crystal & space group & system & theory & resistivity ρ at 300 K [μΩ-cm] & expt. \\
\hline
Ti4AuGaC2 & P-6m2 & - & PBEsol & 42.7 & - \\
AlSc3Ru2 & P4/mmm & - & PBEsol & 9.6 & - \\
hcp Cd & P63/mmc & at 1.5 GPa & r2SCAN & 10.6 & Cd (hcp, P63/mmc) at ambient pressure: resistivity = 7.4 μΩ cm (polycrystal, 295 K) \\
Hf3Cu & P4/mmm & - & PBEsol & 40.5 & - \\
L13 Pt3Cu & - & - & r2SCAN & 6.1 & - \\
ZrAgGa & C2/m & - & PBEsol & 40.7 & - \\
Li3Ag & Cmmm & - & r2SCAN & 12.1 & - \\
HfV3CN2 & Imm2 & - & r2SCAN & 101.2 & - \\
AgAl7 & P-1 & - & r2SCAN & 6.2 & - \\
ZrIr2Pd & P4/mmm & on the lattice of ZrIr2Ni & r2SCAN & 8.4 & - \\
YRu6P4 & P-6m2 & - & PBEsol & 35.5 & - \\
L21 YPd2Sn & - & at 7.5 GPa & PBEsol & 67.8 & YPd2Sn (Fm-3m) at ambient pressure: resistivity = 70.45 μΩ cm (polycrystal, 300 K, ac van der Pauw four-probe) \\
HfTi3C4 & Cmmm & on the lattice of NbTi3C4 & r2SCAN & 12.1 & - \\
Sc2ZrGaC & P4/mmm & - & PBEsol & 30.8 & - \\
YHfPt4Zn2 & P-6m2 & - & PBEsol & 19.4 & - \\
W2Nb2GeSi7 & P4mm & - & r2SCAN & 17.3 & - \\
PdAuSn4 & P4/mmm & - & PBEsol & 15.6 & - \\
SrLaPt2As2 & P-3m1 & - & r2SCAN & 24.6 & - \\
NbWAsP & Imm2 & - & r2SCAN & 20.2 & - \\
Mg3AlB8 & P6/mmm & - & PBEsol & 5.4 & - \\
AgTaPt2 & Pmm2 & - & PBEsol & 15.7 & - \\
W & Im-3m & +1% uniaxial strain along [111] & PBEsol & 5.2 & unstrained W (Im-3m): resistivity = 5.6 μΩ cm (bulk) \\
W3Ru5 & P-6m2 & - & PBEsol & 20.7 & - \\
MoIrGe & F-43m & - & r2SCAN & 32.9 & - \\